Computed values

* InCr4CoSe8 in F-43m: HSE06 density of states within about 0.4 eV of the Fermi level 0.224 states/eV per atom, spin polarisation near the Fermi level 87.74 %, largest spin moment on one atom 3.181 μB
* BaCu3O4 in Cmmm, Li substituting for Cu (site 1 of 2), 16.7% Li: HSE06 (remark: doubtful) theoretical widest gap near the Fermi level 1.160 eV, net spin moment of the cell 1.999 μB, largest spin moment on one atom 0.655 μB
* Zr4C3P(11-20) in R-3m, 5.1-Å-thick slab: r2SCAN mean distance to the nearest neighbour 2.312 Å, distance between the film's outermost nuclei 4.223 Å, shortest distance between two atoms 2.206 Å
* Cd2Zn3STe4 in R3m, (11-20) surface, 4.3 Å film: r2SCAN ionization potential 5.8 eV
* Hf3Zn2(110) in P4/mmm, 9.1-Å-thick slab: r2SCAN density of states within about 0.2 eV of the Fermi level 0.886 states/eV per atom
* AgCu7, (100)-cut slab, thickness of about 7 Å, with substitution of the outermost Ag by Ni: PBEsol (remark: doubtful) density of states within about 0.2 eV of the Fermi level 0.364 states/eV per atom
* MgSnCoF6 in P312: CHGNet 0.3.0 (machine-learned potential) lowest optical phonon at the zone centre (negative if imaginary) 16.10 cm⁻¹
* magnesium ditantalate in P4_2/mnm, Ge-for-Mg substitution (GeMg), site fraction 1/4: LDA theoretical widest gap near the Fermi level 1.156 eV, theoretical gap between filled and empty levels 1.156 eV [observed: MgTa2O6 (P42/mnm): optical gap = 4.28 eV (at an unstated temperature, from the absorption edge in transmission, on a single crystal)]
* MgCuP(10-10) in P6_3mc, 10.2-Å-thick slab: HSE06 theoretical band gap 0.2 eV
* iron disilicide(110) in Fm-3m, 9.4-Å-thick slab: TM work function 4.8 eV [observed: FeSi2 (Cmce): work function = 4.7 eV (film, ultraviolet photoelectron spectroscopy)]
* calcium dioxide(010) in Pna2_1, 5.4-Å-thick slab: TM ionization potential 3.2 eV
* TiCo2B4 in Immm: HSE06 density of states within about 0.4 eV of the Fermi level 0.239 states/eV per atom
* K2FeC4O4 in Fddd, neutral K monovacancy (VK), 44-atom host supercell, chemical potentials taken from the elemental phases: r2SCAN+rVV10 formation energy 3.3 eV
* ZrTiTa2N4 in Pmm2, Pb-for-Ti substitution (PbTi), site fraction 1/4: r2SCAN lattice constant a 3.048 Å, lattice constant b 5.476 Å, lattice constant c 5.330 Å, mean distance from the doped site to its 6 nearest neighbours 2.456 Å, change in volume per atom 3.979 %
* Cu2Al(10-10) in P-3m1, 14.2-Å-thick slab: r2SCAN+D3(BJ)-ATM (remark: doubtful: the cells may differ in a second way, such as a distortion that only some of them made, so their differences needn't come from the stated change) work function 4.4 eV
* La3RhNi2Sn3(10-10) in P-62m, 12.8-Å-thick slab: r2SCAN mean distance to the nearest neighbour 2.789 Å, distance between the film's outermost nuclei 11.46 Å, shortest distance between two atoms 2.630 Å